First-principles data

| crystal | space group | case | lab value | method | B0 [GPa] |
|---|---|---|---|---|---|
| CuPbSTe | R3m | - | - | DFT (LDA) | 53 |
| cubic zinc sulfide | - | - | bulk modulus 76 GPa (cubic ZnS type, mean cation polyhedral modulus, equals crystal's by symmetry) | DFT-PBEsol | 79 |
| Sc2OSeTe | P1 | - | - | MACE-MPA-0 (machine-learned potential) | 46 |
| Ca3TiCBi2 | P-6m2 | - | - | SevenNet-l3i5 (machine-learned potential) | 60 |
| 3C-silicon carbide | F-43m | - | bulk modulus 224 GPa (β (cubic)) | DFT-PBEsol | 221 |
| zinc blende aluminum nitride | - | keeping the GaN lattice | unstrained AlN (wurtzite, P63mc): bulk modulus 210 GPa (derived from measured elastic constants) | DFT-PBE | 127 |
| spinel cobalt orthotitanate | Fd-3m | - | Co2TiO4 (alloy, Fd-3m): bulk modulus 175.5 GPa (295 K, synchrotron X-ray diffraction in a diamond cell with neon) | PET-OMat-S (machine-learned potential) | 164 |
| hafnium titanate (HfTiO4) | P-3m1 | - | HfTiO4 (columbite-type (alpha-PbO2), disordered cations, Pbcn): bulk modulus 147 GPa (ceramic, 300 K, high-pressure x-ray diffraction) | PBE+D3(BJ) | 68 |
| stishovite (silica) | P42/mnm | - | bulk modulus 288 GPa (stishovite, isothermal, based on K' = 6) | DFT-PBEsol | 294 |
| Au2Ni3Sb2 | Cm | - | - | MACE-MPA-0 (machine-learned potential) | 101 |
| antimony telluride (Sb2Te3) | R-3m | - | bulk modulus 36.1 GPa (alpha, rhombohedral, powder, equation of state from earlier experiments) | PET-OMAD-S+D3(BJ) (machine-learned potential) | 48 |
| GaBAsSb | R3m | - | - | MACE-MPA-0 (machine-learned potential) | 57 |